DFT results

Crystal	Space group	Case	observed	Functional	Result
orthorhombic Nb1 O6 Sn4	No. 18	-	-	r2SCAN	average volume per atom 20.7 Å3/atom
rhombohedral Hf1 Li2 N3 Sc1	No. 160	-	-	HSE06	computed band gap 2.43 eV
CaTa2O6	Amm2	-	CaTa2O6 (Pnma): volume = 12.41 Å³/atom (diffraction)	r2SCAN	average volume per atom 13.4 Å3/atom
cubic O7 Pt2 Sc2	No. 227	ion: Cu, by: interstitial, directions: 1	-	a search for hops corrected in HSE06 (with a learned potential, which alone relaxed some or all structures)	lowest barrier to long-range interstitial Cu migration with the HSE06 hybrid functional 2.17 eV